Within PBE, the (21-30) surface plane of CePa2 (P6/mmm, #191) is found to have a work function of 3.4 eV.

Within r²SCAN, the (01-11) surface plane of Cu2Ga2Al (P-3m1, #164) is found to have a work function of 4.3 eV.

Within PBE, the (111) surface plane of Lu3In5 (Cmcm, #63) is found to have a work function of 4.0 eV.

Within r²SCAN, the (211) surface plane of B2 MgHg is found to have a work function of 4.0 eV.

Within r²SCAN, the (001) surface plane of Ba2PtAg (P21/m, #11) is found to have a work function of 1.9 eV.

The (111) surface plane of Pt3Tl (Pm-3m, #221) was studied in r²SCAN+rVV10, where its work function equals 4.8 eV.

The (102) surface plane of Pt2CuGa (P4/mmm, #123) was studied in r²SCAN, where its work function equals 5.1 eV.

Within PBE, the (010) surface plane of CrB-type ThRh is found to have a work function of 3.9 eV.

Within PBE, the (112) surface of Pt2B2O (I4/mmm) is found to have a work function of 5.0 eV.

Within r²SCAN+rVV10, the (10-17) surface plane of Y2C electride is found to have a work function of 3.0 eV. In the lab, Y2C (R-3m) shows a work function of 2.9 eV (polycrystal, photoelectron spectroscopy).

Within r²SCAN, the (212) surface plane of Nb2OsB2 (P4/mnc, #128) is found to have a work function of 4.3 eV.

The (100) surface plane of ZrHg3 (Pm-3m, #221) was studied in PBE, where its work function equals 4.1 eV.

Within PBE, the (011) surface plane of VPS (Immm, #71) is found to have a work function of 5.3 eV.

Within PBE, the (001) surface plane of NaYTa2N4 (P2/m, #10) is found to have a work function of 3.2 eV.

Within r²SCAN+rVV10, the (110) surface of Zr2Au (I4/mmm) is found to have a work function of 3.9 eV.

The (210) surface plane of NaAuSn (Pnma, #62) was studied in r²SCAN, where its work function equals 3.7 eV.

The (10-12) surface of PtBe (P63/mmc) was studied in PBE, where its work function equals 4.9 eV.

Within r²SCAN, the (101) surface plane of Ca2AcPtGe2 (Pnma, #62) is found to have a work function of 2.3 eV.

The (210) surface of CsCl-type MgRh (Pm-3m) was studied in PBE, where its work function equals 3.9 eV.

Within PBE, the (110) surface of Pt2Al (Fm-3m) is found to have a work function of 5.0 eV.

Within PBE, the (001) surface plane of BaLu2In3 (I4/mmm, #139) is found to have a work function of 2.2 eV.

Within r²SCAN, the (10-2) surface of HfZr2 (C2/m) is found to have a work function of 3.9 eV.

The (111) surface plane of PdBi2 (Fm-3m, #225) was studied in r²SCAN+rVV10, where its work function equals 4.3 eV.

Within r²SCAN+rVV10, the (001) surface of CsMgPt5Bi2 (P4/mmm) is found to have a work function of 1.8 eV.